Benchmark for RuBr3 (P63/mcm)

Density: expt.: 5.3 g/cm³ (hexagonal) | calculated: r²SCAN+rVV10 5.43 g/cm³; r²SCAN+D3(BJ) 5.397 g/cm³
Lattice constant a: expt.: 6.487 Å (293 K, diffraction) | calculated: PBE+D3(BJ) 6.41 Å; r²SCAN+rVV10 6.434 Å; r²SCAN+D3(BJ) 6.456 Å
Lattice constant c: expt.: 5.859 Å (293 K, diffraction) | calculated: r²SCAN+D3(BJ) 5.811 Å; r²SCAN+rVV10 5.812 Å; PBE+D3(BJ) 5.833 Å
Volume: expt.: 26.69 Å³/atom (293 K, diffraction) | calculated: r²SCAN+rVV10 26.04 Å³/atom; DFT (LDA) 23.12 Å³/atom; PBE+D3(BJ) 25.95 Å³/atom; r²SCAN+D3(BJ) 26.21 Å³/atom